DFT results

- weberite-type Gd3NbO7 [C2221], shear strain of +4.5% between the [010] and [100] directions: HSE06 highest spin magnetic moment among all atomic sites 6.845 μB
- Ba2UMnS6 [Fm-3m], +1% strain applied along the [110] axis: r2SCAN+SOC highest spin magnetic moment among all atomic sites 4.002 μB, largest orbital moment magnitude on any atom 0.432 μB
- BaNd2O4 [Cmcm]: PBEsol highest spin magnetic moment among all atomic sites 2.835 μB
- Rb2UBr6 [Fm-3m], biaxially strained by +4.5% in the (001) plane, cell otherwise fixed: PBEsol+SOC highest spin magnetic moment among all atomic sites 1.658 μB, largest orbital moment magnitude on any atom 3.332 μB
- beta-Mn2V2O7 [C2/m], -0.8% biaxial strain in the (001) plane: MN15 highest spin magnetic moment among all atomic sites 4.560 μB, elastic strain energy 0.680 meV atom⁻¹, mean in-plane stress (negative in compression) -0.825 GPa [measured: unstrained Mn2V2O7 (alpha, triclinic, P-1): ordered moment = 5.19 μB (single crystal, for Mn, 4 K, single-crystal neutron diffraction refinement)]
- C16H24Cl4CuN2 [C2]: r2SCAN highest spin magnetic moment among all atomic sites 0.566 μB
- Pb4TiRuO8 [Cmmm]: LAK highest spin magnetic moment among all atomic sites 1.505 μB
- ZrCrSb [Pnma], +1.6% uniaxial strain along [010], other dimensions held: r2SCAN+rVV10 highest spin magnetic moment among all atomic sites 3.444 μB, elastic strain energy 2.793 meV atom⁻¹, applied uniaxial stress (σ > 0 for tension) 2.804 GPa
- Na2OsCl6 [R-3]: rVV10 highest spin magnetic moment among all atomic sites 1.271 μB
- Mg4Mn3S6Se [R3m], on the lattice of Mg4Hg3S6Se: HSE06 highest spin magnetic moment among all atomic sites 4.552 μB
- CuGe2O5 [P-1], with the lattice vectors of CdGe2O5: r2SCAN highest spin magnetic moment among all atomic sites 0.689 μB
- MoAg2 [Immm]: r2SCAN+D3(BJ) (remark: doubtful) highest spin magnetic moment among all atomic sites 0.991 μB
- Ca2RuO4 [Cmce], at 8 gigapascals: HSE06 highest spin magnetic moment among all atomic sites 1.501 μB [measured: Ca2RuO4 (S-Pbca (insulating)) at ambient pressure: ordered moment = 1.3 μB (for Ru, neutron powder diffraction)]
- VNb2Pt2S10 [P-3m1]: HSE06+D3(BJ) highest spin magnetic moment among all atomic sites 1.239 μB
- SiMnSe4 [C2/m], (100) biaxial strain, ε = +1%: HSE12s highest spin magnetic moment among all atomic sites 4.037 μB
- YUO4 [P4/mmm], biaxially strained by +2.4% in the (001) plane, cell otherwise fixed: PBEsol+U+SOC highest spin magnetic moment among all atomic sites 0.931 μB, largest orbital moment magnitude on any atom 1.489 μB
- Ag2CrS2F [P-3m1], ↑↑ spin arrangement: WC+U highest spin magnetic moment among all atomic sites 2.985 μB
- MnRh2Ga [Fm-3m], ↑↑ spin arrangement: PBEsol highest spin magnetic moment among all atomic sites 3.384 μB, near-Fermi-level density of states (DOS, window half-width ≈ 0.4 eV) 0.593 states/eV per atom, electron spin polarization in an energy window around E_F 78.30 %
- ZnCoTe2 [P-4m2]: HSE06 highest spin magnetic moment among all atomic sites 2.478 μB
- ZnMoF6 [R-3]: PBEsol highest spin magnetic moment among all atomic sites 1.655 μB
- UNCl [P4/nmm], +1% uniaxial strain along [001]: HISS highest spin magnetic moment among all atomic sites 1.591 μB
- NaCrSe2 [P-3m1], at 4.5 gigapascals: r2SCAN+SOC highest spin magnetic moment among all atomic sites 3.084 μB, largest orbital moment magnitude on any atom 0.005 μB [measured: NaCrSe2 (R-3m) at ambient pressure: ordered moment = 2.36 μB (for Cr, powder neutron diffraction)]
- SrMnSb2 [P4/nmm], -0.75% biaxial strain in the (001) plane: HISS highest spin magnetic moment among all atomic sites 4.532 μB [measured: unstrained SrMnSb2 (orthorhombic Pnma): ordered moment = 3.8 μB (for Mn, neutron diffraction)]
- KNiRhCl6 [P312]: rMGGAC highest spin magnetic moment among all atomic sites 1.660 μB